Within SCAN, MgGa2S2Se2 [C2] is found to have a calculated bandgap energy of 2.77 eV.
Ge4SSeTe2 [Pm] (-2.4% biaxial strain in the (001) plane, other dimensions held) was studied in rev-vdW-DF2, where its calculated bandgap energy equals 0.00 eV.
Measurements on Li2La2Ti3O10 (I4/mmm) at ambient pressure find a band gap of 3.64 eV (powder). Ruddlesden–Popper Li$_{2}$La$_{2}$Ti$_{3}$O$_{10}$ (external pressure of 8 GPa) was studied in DFT-PBEsol, where its calculated bandgap energy equals 1.97 eV.
In$_{2}$CTe [#166] (external pressure of 1 GPa) was studied in DFT-PBE, where its calculated bandgap energy equals 0.00 eV.
In experiments on BaZr0.5Sn0.5O3 (alloy, Pm-3m), the band gap is 4.2 eV (UV-vis diffuse reflectance at room temperature). Ba$_{2}$ZrSnO$_{6}$ [#123] was studied in DFT-PBEsol, where its calculated bandgap energy equals 2.25 eV.
Within DFT-r2SCAN, α-MoSi$_{2}$ [#139] (ε$_{biax}$ = +0.75% in the (110) plane) is found to have a calculated bandgap energy of 0.00 eV.
Within HSE06@PBE, PtPdF$_{8}$ [#5] (+0.5% uniaxial strain parallel to [100]) (remark: doubtful: the step to a band edge, which was taken from another method's bands, may not hold here) is found to have a calculated bandgap energy of 2.24 eV.
As measured, PbBr2 (Pnma) has a band gap of 4.1 eV (8 K, two-photon excitation spectroscopy). PbBr2 [Cmce] was studied in DFT (LDA), where its calculated bandgap energy equals 2.27 eV.